sodium lithium gallium hydride NaLiGaH2 in I4mm, (110) surface plane, thickness t = 4.3 Å by PBE → slab thickness d between the centres of the outermost atoms 2.512 Å, separation of the closest pair of atoms 1.762 Å
Ti-Al compound TiAl2, (010)-oriented film, roughly 12 Å in thickness, outermost Al sites occupied by Si by PBEsol → average nearest-neighbor distance 2.715 Å, thickness between the outermost atoms 10.01 Å, substituent–host nearest-neighbor distance in the film 2.785 Å
Cu2O (cuprous oxide) in Pn-3m by PBEsol+D3 → calculated min. direct gap 0.533 eV [lab value: band gap = 2.17 eV (0 K, direct)]
B3P2N in Cmc2_1 by PBEsol → average bond length from P to its 4 closest atoms 1.961 Å
Sn3Se5S in R3 by r2SCAN+D3(BJ) → calculated bandgap 0.74 eV [lab value: Sn3Se5S (alloy, P-3m1): optical gap = 1.41 eV (300 K, piezoreflectance)]
W3MoSe4Te4 in Pm by PBE+D3(BJ) → average bond length from Te to its 3 closest atoms 2.712 Å
CsCuCl2Br in Cmcm by PET-OMat-S (machine-learned potential) → lowest optical-branch frequency at the BZ center (negative for an imaginary mode) -27.31 cm-1
Sn3PtSe8 in C2/m, sheet, 1 layer by vdW-DF-cx (remark: doubtful: it includes the strain energy of another functional's geometry) → formation enthalpy -0.30 eV per atom
Na3Li3Cl4I2 in P2/m, (110) surface plane, thickness t = 6.9 Å by PBE → calculated min. direct gap 4.337 eV
PdPtAsI in R3m, 2D slab, thickness 1 layer by optB88-vdW → electronic density of states near the Fermi level (within about 0.2 eV) 0.444 states/eV per atom
GeCrTe3 in R-3, 2D slab, thickness 1 layer by PBEsol → net spin moment 0.60 μB per atom
WMoSe2S2 in P3m1, Bi atom occupying a S lattice site (site 2 of 4), sublattice concentration 1/12 by r²SCAN (remark: doubtful: the moment doesn't fit the electron count, so bands are partly filled on this k-mesh) → total spin magnetic moment of the cell 0.859 μB, maximum local spin moment 0.126 μB
Sc4Se3Te3 in P2/m, 2D slab, 2 layers thick by PBE+D3(BJ) → electron affinity 4.93 eV
alpha-aluminum hydride, (11-20) surface plane, thickness t = 11.0 Å by HSE06 → calculated bandgap 3.12 eV [lab value: bulk AlH3 (R-3c): optical gap = 3.72 eV (powder, UV-vis diffuse reflectance absorption edge)]
copper gallium aluminum sulfide Cu2GaAlS4 in I-4, neutral Cu monovacancy (site 1 of 2), +2.25% biaxial strain in the (001) plane, 32-atom supercell by optB88-vdW (remark: doubtful: the moment doesn't fit the electron count, so bands are partly filled on this k-mesh) → total spin magnetic moment of the cell 0.757 μB, maximum local spin moment 0.064 μB
Cd2HgS2Te in P3m1 by PET-OMAD-S (machine-learned potential) → formation enthalpy -0.41 eV per atom
SiGe in R-3m, (11-20) surface, 7.9 Å film, hydrogen-capped by PBE → surface energy γ relative to the bulk crystal and gas-phase H2 0.236 J m-2
rutile (titanium dioxide), (100) surface plane, thickness t = 6.9 Å by PBEsol → electron affinity 5.65 eV [lab value: TiO2 (rutile, P42/mnm): electron affinity = 4 eV]
Hf-Ti-Ga compound Hf3Ti2Ga3 in P6_3/mcm, neutral Ti monovacancy, 32-atom simulation cell by AM05 (remark: doubtful: the average over energy may be far from the value at the Fermi level itself, and can even change the other way) → electronic density of states near the Fermi level (within about 0.4 eV) 0.934 states/eV per atom
Ca3VCAs2 in P-6m2, Ta atom occupying a vanadium lattice site, sublattice concentration 1/4 by r²SCAN (remark: doubtful: it includes the strain energy of another functional's geometry) → substitution energy -0.08 eV
wurtzite boron nitride, neutral H at an interstitial site, 36-atom simulation cell by PBEsol → calculated widest DOS gap near the Fermi level E_F 3.109 eV, calculated E_gap (HOMO-LUMO) 0.909 eV [lab value: undoped BN (h-BN, P63/mmc): band gap = 5.9 eV (approximate)]
Nb-Ru-Al compound NbRu2Al in P4/mmm, (110) surface plane, thickness t = 4.4 Å by PBE → work function Φ 4.55 eV
Mn-Fe-Co-Ni compound MnFeCo2Ni4 in Pmm2 by r²SCAN → electronic density of states near the Fermi level (within about 0.4 eV) 0.653 states/eV per atom, electron spin polarization in an energy window around E_F -50.15 %, maximum local spin moment 3.418 μB
GaAlAsSb in R3m, (11-20) surface, 4.2 Å film by HSE06@PBE → calculated bandgap 2.07 eV
Ta-V compound Ta2V in I4/mmm, (110) surface plane, thickness t = 4.5 Å by PBEsol → surface energy 2.61 J m-2
cobalt palladium arsenide CoPdAs in Pnma by PET-OMat-S (machine-learned potential) → cell volume per atom 13.8 Å3/atom
InGaAl2P4 in Cm, (010) surface, 3.9 Å film by PBEsol → electron affinity 3.81 eV
Sn3GeO8 in Immm, neutral O monovacancy (site 2 of 3), 24-atom host supercell, chemical potentials taken from the elemental phases by PBE+D3 (remark: doubtful: it includes the strain energy of another functional's geometry) → E_form 3.59 eV
Pd-Ag-Cu-In compound PdAgCuIn in P3m1 by PBE → cell volume per atom 17.1 Å3/atom
Cu-Ni-Sn compound Cu2NiSn in P2_1/m, (010) surface plane, thickness t = 4.3 Å by r²SCAN → electronic density of states near the Fermi level (within about 0.2 eV) 0.602 states/eV per atom
gamma-molybdenum monocarbide, (11-20) surface plane, thickness t = 4.4 Å by PBEsol → electronic density of states near the Fermi level (within about 0.2 eV) 0.677 states/eV per atom
Y2InN3 in Immm, neutral Y vacancy, 30-atom cell by PBE (remark: doubtful) → total spin magnetic moment of the cell 2.915 μB